SnSi2 (I41/amd) was studied in PBEsol on HSE06 bands + SOC (remark: doubtful), where its electron mobility averaged over all directions at 300 K equals 1669 cm²/(V s), its μ_e along c at 300 K equals 1001 cm²/(V s), its mean μ_e in the strained plane at 300 K equals 1502 cm²/(V s) and its μ_h along c at 300 K equals 3984 cm²/(V s). Within DFT-PBEsol, tetragonal Li6S2Se (I4/mmm) ((001)-plane biaxial strain: -1.5%) is found to have an atomic volume of 15.5 Å³/atom. Within SevenNet-l3i5 (machine-learned potential), monoclinic In2TeSSe (Cc) is found to have a K_0 of 14 GPa. trigonal RbLi2ScP2 (P-3m1) was studied in hybrid DFT (HSE06), where its calculated band gap equals 1.62 eV. Within hybrid DFT (HSE06), monoclinic Sn5GeSi4C2 (Cm) (+2% (001) biaxial strain, out-of-plane dimension fixed) is found to have a strain energy per atom of 10.82 meV/atom and a mean in-plane stress σ_∥ (positive = tensile) of 3.813 GPa. Within DFT (r2SCAN), hexagonal Tl3CO3F (P63/m) is found to have a calculated band gap of 2.94 eV. Within hybrid DFT (HSE06), hexagonal TaCu2 (P63/mmc) is found to have a formation energy from the elements of 0.31 eV per atom. H4SnNI3 (R3) was studied in DFT-PBEsol (remark: doubtful: two programs disagree under PBEsol), where its directionally averaged long-wavelength refractive index equals 2.526. Within DFT (r2SCAN), NaH2N (Cm) is found to have an atomic volume of 9.5 Å³/atom. As measured, NaH2N (Fddd) has a volume of 11.79 Å³/atom (diffraction). Within DFT-PBEsol, Co3PtMn4 (Im-3m) is found to have a density of states within about 0.2 eV of the Fermi energy of 0.694 states/eV per atom, a spin polarization near the Fermi level of 79.26 %, a G_Hill of 102.7 GPa, a Hill-averaged Young's modulus of 265.1 GPa, an elastic tensor component C11 of 302.7 GPa and an elastic tensor component C12 of 166.0 GPa. Within DFT-PBEsol, cubic ordered Zr0.75Ti0.25O2 (P-43m) ((001)-plane biaxial strain: -0.8%) (remark: without LO-TO splitting) is found to have a highest phonon wavenumber at q = 0 (without LO–TO splitting) of 732 1/cm. Within r²SCAN+SOC, hexagonal Hf2ZnN (P63/mmc) (P = 1.5 GPa) is found to have a calculated band gap of 0.00 eV. Within DFT (r2SCAN), rhombohedral Lu2InBiO6 (R3) is found to have a static ε_r of 21.6. Within PET-OMAD-S (machine-learned potential), tetragonal ScAl2N3 (I-4m2) (P = 2.5 GPa) is found to have a frequency of the lowest Γ-point optical mode (negative values denote imaginary frequencies) of 209.2 1/cm, a direction-averaged lattice contribution to the thermal conductivity at 300 K of 104.4 W/mK, a lattice thermal conductivity perpendicular to the c axis at 300 K of 128.6 W/mK and a directionally averaged lattice thermal conductivity at 300 K without isotope scattering of 104.5 W/mK. Within SCAN+rVV10, tetragonal Pd2AuIn (P4/mmm) is found to have a formation energy from the elements of -0.49 eV per atom. rhombohedral NaLuAs2O6 (R3) was studied in r²SCAN+D3(BJ)-ATM, where its formation energy from the elements equals -2.00 eV per atom.